Compound & Space group & System & Theory & Remark & Cell volume per atom [Å^3/atom] & measured \\
\hline
Mn3Pt4Ni & Cmmm & - & MACE-MPA-0 (machine-learned potential) & - & 14.6 & - \\
ScAlO$_{3}$ perovskite & - & - & MACE-MPA-0 (machine-learned potential) & - & 9.5 & volume = 9.30 Å³/atom (283 K, diffraction) \\
SrPb2Te2Se & Immm & - & PBEsol & - & 32.6 & - \\
hexagonal Mo1 Ni5 & #189 & P = 20 GPa & OFR2 & - & 10.4 & - \\
monoclinic Au8 In1 Sn2 & #12 & -1.5% equibiaxial strain in (001) & PBEsol & - & 18.6 & - \\
trigonal Co6 Rh1 Ru3 & #156 & uniaxial strain ∥ [1$\bar{1}$00]: +1.5% & r2SCAN & doubtful & 12.1 & - \\
AlBPSb & Pm & -1% biaxial strain in the (001) plane & PBEsol & - & 18.8 & - \\
triclinic C$_{14}$H$_{12}$Br$_{4}$ & #2 & P = 1 GPa & SevenNet-0+D3(BJ) (machine-learned potential) & - & 11.3 & C14H12Br4 (P-1) at ambient pressure: volume = 12.28 Å³/atom (100 K, diffraction) \\
trigonal C3 N3 Nb5 W1 & #156 & - & PET-OMAD-S (machine-learned potential) & - & 10.8 & - \\
trigonal Mo1 Pd2 Ti3 & #164 & - & EAM (force field) & - & 16.9 & - \\
monoclinic C$_{2}$H$_{6}$N$_{4}$Se$_{2}$ & #14 & P = 4.5 GPa & r2SCAN+D3(BJ)-ATM & - & 9.7 & - \\
monoclinic Mg2 Ni2 Si3 & #12 & P = 4 GPa & PBEsol & - & 13.4 & - \\
MgZr6Al & Cmmm & Cmmm order & EAM (force field) & - & 22.4 & - \\
orthorhombic Nb1 Ni1 Pd1 & #59 & - & PET-OMat-S (machine-learned potential) & - & 14.6 & - \\
orthorhombic C1 N4 Si2 & #41 & -1.5% equibiaxial strain in (010) & r2SCAN & - & 12.9 & - \\
monoclinic C$_{14}$H$_{8}$Se$_{2}$ & #14 & P = 6 GPa & r2SCAN+D3(BJ) & - & 9.1 & C14H8Se2 (P21/c) at ambient pressure: volume = 12.07 Å³/atom (298 K, diffraction) \\